Benchmark for C3H6Cl4N3O2P3 (Cmc21)

Volume: calculated: r²SCAN+rVV10 14.21 Å³/atom | lab: 15.17 Å³/atom (293 K, diffraction)